[DFT (PBE)] Mn₃CdLi₂O₈ (space group R-3m, No. 166): max. atomic spin moment m_s = 2.473 μB
[DFT (LDA)] VTiHf₂O₈ (space group C222, No. 21): max. atomic spin moment m_s = 0.843 μB
[DFT (PBEsol)] TiYSrB₂O₇ (space group R3, No. 146): max. atomic spin moment m_s = 0.789 μB
[DFT (PBEsol)] CuAgCr2Ti2S8 (space group Imm2): max. atomic spin moment m_s = 2.702 μB, mixing energy relative to CuCrTiS₄ and AgCrTiS₄ in the Imma structure = 4.728 meV atom⁻¹
[DFT (r2SCAN)] Al₅InN₆ (space group R3, No. 146), neutral Al vacancy (site 2 of 3), 24-atom cell (remark: doubtful): max. atomic spin moment m_s = 0.577 μB
[DFT (PBE)] C15b Ni₅Hf: max. atomic spin moment m_s = 0.207 μB
[DFT (r2SCAN)] layered MnLi₂O₃: max. atomic spin moment m_s = 2.482 μB; vs experiment: ordered moment 2.29 μB (monoclinic layered honeycomb, single crystal, for Mn, 10 K, single-crystal neutron diffraction)
[DFT (PBEsol)] PrMg₃ (space group Fm-3m, No. 225) (remark: not the ground state): max. atomic spin moment m_s = 2.213 μB
[r²SCAN+rVV10] CrSiTe3 (space group R-3), sheet, 1 layer: max. atomic spin moment m_s = 3.196 μB